Computed values

crystal & symmetry & system & method & remark & result & expt. \\
\hline
KNbO3 & Amm2 & +1% uniaxial strain along [100] & HSE06@PBE & - & calculated band gap 3.94 eV & - \\
Co₃Pt₃Fe₂ & P4mm & +0.8% biaxial strain in the (001) plane & DFT (PBEsol) & - & density of states within about 0.2 eV of the Fermi level 0.854 states/eV per atom; spin polarisation near the Fermi level -38.40 %; largest spin moment on one atom 2.909 μB; mean in-plane stress, positive in tension 2.293 GPa & - \\
beta-Nb2N & P-31m & +2.4% biaxial strain in the (0001) plane & DFT (PBEsol) & - & density of states within about 0.2 eV of the Fermi level 0.417 states/eV per atom; energy relative to the unstrained cell 20.61 meV/atom; mean in-plane stress, positive in tension 10.00 GPa & - \\
Ga3PAsSb & P3m1 & on the lattice of In3PAsSb & DFT (r2SCAN) & without LO-TO splitting & top optical phonon 274 cm⁻¹ & - \\
NbTaZr₂N₄ & Pmm2 & +2% biaxial strain in the (001) plane & PET-MAD-S 1.6 (machine-learned potential) & - & volume 11.6 Å³ per atom & - \\
TiMoN2 & R-3m & - & DFT (PBE) & without LO-TO splitting & top optical phonon 576 cm⁻¹ & - \\
SnCuNiCo & P2₁/m & +1.5% uniaxial strain along [001], other dimensions held & vdW-DF-cx & - & density of states within about 0.2 eV of the Fermi level 1.019 states/eV per atom; spin polarisation near the Fermi level -49.14 %; largest spin moment on one atom 1.190 μB & - \\
Sn2Sc2SeTe4 & Cm & - & PET-MAD-S 1.6 (machine-learned potential) & - & volume 30.9 Å³ per atom & - \\
MnCo & C2/m & - & PET-OMat-S (machine-learned potential) & - & volume 11.5 Å³ per atom & - \\
NiPtGeSi & Pmn2₁ & - & SevenNet-0 (machine-learned potential) & - & volume 14.5 Å³ per atom & - \\
BaHg & Pm-3m & +2% biaxial strain in the (001) plane & DFT (PBE) & - & volume 38.4 Å³ per atom & - \\
alpha-GeSe & - & +1% biaxial strain in the (100) plane & rVV10 & - & lowest optical phonon at the zone centre (negative if imaginary) 23.76 cm⁻¹ & - \\
Ni₂HfSrSb₂ & R3m & - & DFT (PBE) & doubtful & lattice constant c 24.41 Å & - \\
NiPt₂Fe & P4/mmm & +2% uniaxial strain along [001], other dimensions held & DFT (PBEsol) & - & net moment 1.17 μB per atom & - \\
Al₆P₄SbAs & Cm & - & DFT (PBEsol) & - & density 3.022 g/cm³; mean distance to the nearest neighbour 2.396 Å; lattice constant a 6.872 Å; lattice constant b 11.91 Å; lattice constant c 6.871 Å; β of the conventional cell 109.4 ° & - \\
Al2AsSb & R3m & -3% uniaxial strain along [0001] & MACE-MPA-0 (machine-learned potential) & - & energy relative to the unstrained cell 7.181 meV/atom; uniaxial stress, positive in tension -2.910 GPa & - \\
Al2SeS & P-6m2 & - & PBE+D3(BJ) & - & hole mass (harmonic mean over directions) 0.516 m_e & - \\
MoWS₂Te₂ & Cm & +0.75% biaxial strain in the (100) plane & r²SCAN+D3(BJ) & - & volume 22.4 Å³ per atom & - \\
AlB₅P₆ & Amm2 & - & PBE+D3(BJ) & - & volume 16.3 Å³ per atom & - \\
Al₂Ga₄P₃N₃ & Pm & - & PET-OMat-S (machine-learned potential) & - & bulk modulus 103 GPa & - \\
hexagonal CdTe & - & +3% biaxial strain in the (0001) plane, other dimensions held & revPBE & - & hole mass (harmonic mean over directions) 0.127 m_e; energy relative to the unstrained cell 14.55 meV/atom; mean in-plane stress, positive in tension 1.955 GPa & unstrained CdTe (F-43m): hole mass 0.72 mₑ (of the heavy hole) \\
NiPdCoFe & Pmmm & +3% biaxial strain in the (100) plane & DFT (PBE) & - & calculated band gap 0.00 eV & - \\
Hf3Zr2N5 & C2/m & -3% uniaxial strain along [100] & DFT (r2SCAN) & - & lattice constant a 10.34 Å; lattice constant b 3.240 Å; lattice constant c 7.892 Å; density 11.30 g/cm³; mean distance to the nearest neighbour 2.235 Å; shortest distance from N to its first shell of neighbours 2.211 Å & - \\
Ga₂BiLaO₆ & P4/mmm & at 9 GPa & mBJ & doubtful & hole mass (harmonic mean over directions) 1.361 m_e & - \\